Calculated properties

ScZrRu2 (space group Fm-3m, cubic) by PBEsol with the coupling to phonons => linear specific heat coefficient 4.10 mJ/(mol K²)
Mg3Ga2P4 (space group C2/c, monoclinic) by r2SCAN+rVV10 => E_form -0.55 eV atom⁻¹
Ag2HgSiTe2Se2 (space group C2, monoclinic) by HSE06 => calculated energy band gap 1.01 eV
kagome-staircase nickel orthovanadate by r2SCAN+U => volume 10.7 Å^3/atom; vs experimental value: volume 10.65 Å³/atom (diffraction)
double perovskite NaBa2ReO6 by r2SCAN => total magnetic moment per atom 0.00 μB/atom
CdInSbTe (space group R3m, rhombohedral), temperature: 300 by Boltzmann equation in PET-MAD, on a structure that the potential relaxed and DFT didn't => relative coherence contribution to the lattice thermal conductivity at room temperature (BTE, machine-learned potential) 1.04 %, fractional four-phonon scattering rate Γ4/Γ_tot of heat-carrying phonons at room temperature from the Boltzmann transport equation (BTE) using an ML interatomic potential 20.9 %, cutoff MFP giving half of the total lattice thermal conductivity at room temperature by the BTE with a machine-learned force field 138.3 nm, 300 K lattice thermal conductivity (LTC) along a from the Peierls–Boltzmann equation using a machine-learned potential 6.05 W/mK, κph,b (300 K, MLIP + BTE) 6.05 W/mK, κL along c at room temperature (MLIP-BTE) 5.67 W/mK
Nb2Pd8Pt (space group C2/m, monoclinic) by r2SCAN => Fermi velocity (RMS average) 2.47 10⁵ m/s, plasma frequency along the a axis 2.83 eV, plasma frequency along the b axis 2.69 eV, plasma energy along the c direction 2.42 eV
Rb2Au3Pb (space group Pmma, orthorhombic) by r2SCAN => r2SCAN resistivity of a square wire of width 8 nm at room temperature 98.7 micro-ohm cm
CdZn4Se5 (space group I-4m2, tetragonal) by strained cells' levels (r2SCAN, without spin-orbit coupling) => deformation potential Ξ of the conduction band 5.9 eV
Mg3NiO4 (space group Pm-3m, cubic) by r2SCAN => κ-weighted median phonon MFP (r2SCAN, BTE, 300 K) 206.1 nm, Γ_4ph/Γ_total of heat-carrying phonons (r2SCAN, 300 K) 5.79 %
AgCdAlTe3 (space group Cm, monoclinic) by r2SCAN => r2SCAN-calculated ε_inf 7.70
Sc2CrC3 (space group Pbam, orthorhombic) by r2SCAN => total magnetic moment per atom 0.18 μB/atom
BiZrO4 (space group P-1, triclinic) by Boltzmann equation in r2SCAN => Wigner coherence term as a fraction of the total lattice thermal conductivity at room temperature (r2SCAN, Boltzmann transport) 23.47 %, ratio of largest to smallest principal lattice thermal conductivity at room temperature from the phonon Boltzmann equation at the r²SCAN level 1.19, lowest directional κL at room temperature (r2SCAN, phonon BTE) 2.11 W/mK, r2SCAN BTE mode-averaged phonon linewidth normalized by frequency at room temperature 3.16 %, isotropic average of the lattice thermal conductivity at room temperature at the r2SCAN level 2.34 W/mK
CaLaHg6 (space group P-6m2, hexagonal) by r2SCAN => total magnetic moment per atom 0.00 μB/atom
LaTcSi (space group P4/nmm, tetragonal) by r2SCAN => total magnetic moment per atom 0.00 μB/atom
BaMo2O4(PO4)2 (space group P2_1/c, monoclinic) by Meep, on r2SCAN with the gap of HSE06 => metalens zone efficiency at 633 nm 22.7 %
DyRuB2 (space group Pnma), (101) surface by r2SCAN => E_surf 1.84 J/m2
YFe5B2 (space group Immm) by r2SCAN => total magnetic moment per atom 1.33 μB/atom
Ho2CCl2 (space group R-3m, rhombohedral) by rev-vdW-DF2 => volume 21.2 Å^3/atom
Sc4OsPt3 (space group P4/mmm) by r2SCAN => bulk elastic modulus 157 GPa
cristobalite-like GeSe2 (space group I-42d) by G0W0 with spin-orbit coupling => calculated energy band gap 2.49 eV; vs experimental value: GeSe2 (amorphous): optical gap 2.2 eV (optical absorption)
orthorhombic ZnGeN2 (space group Pna21) by r2SCAN+rVV10 => total magnetic moment per atom 0.00 μB/atom
In7GaAs8 (space group F-43m) by r2SCAN+rVV10 => κL along a at room temperature (BTE, r2SCAN) 17.34 W/mK, κL along b at room temperature (r2SCAN, phonon BTE) 17.34 W/mK, κL,c(300 K) from DFT (r2SCAN) + phonon BTE 17.34 W/mK, κ-weighted median phonon MFP (r2SCAN, BTE, 300 K) 326.6 nm, Tr(κL)/3 of the isotopically pure material at room temperature (BTE, r2SCAN functional) 17.38 W/mK, four-phonon scattering fraction for heat-carrying modes at room temperature from the Boltzmann transport equation with r2SCAN 18.9 %
La4IrSe3 (space group Cmmm, orthorhombic) by optB86b-vdW => E_form -1.69 eV atom⁻¹
Hf2ZrGaN (space group Cmcm), (011) surface by r2SCAN => E_surf 2.08 J/m2
Cu2Cd3(AsO4)4 (space group P1, triclinic) by Slack's formula on r2SCAN+U's elastic constants => κL (Slack, 300 K) 0.7 W/mK
Na2Ni3O5 (space group P-1, triclinic) by Meep, on r2SCAN+U with the gap of HSE06 => extinction ratio of the wire grid at 365 nm 9.2 dB, WGP transmission T (λ = 365 nm) 80 %
In2AlN3 (space group Cmc21) by HSE06 => calculated smallest direct gap 2.06 eV
sigma-Ta2Al by r2SCAN => Fermi velocity (RMS average) 2.53 10⁵ m/s, plasma frequency along the a axis 2.12 eV, plasma frequency along the b axis 2.12 eV, plasma energy along the c direction 2.58 eV
thallous arsenate (space group P6_3, hexagonal) by HSE06 => calculated smallest direct gap 3.58 eV
L12 AgAu3 (space group Pm-3m, cubic) by r2SCAN+rVV10 => bulk elastic modulus 153 GPa
CrTiO4(SO4) (space group P1) by r2SCAN+U => volume 14.8 Å^3/atom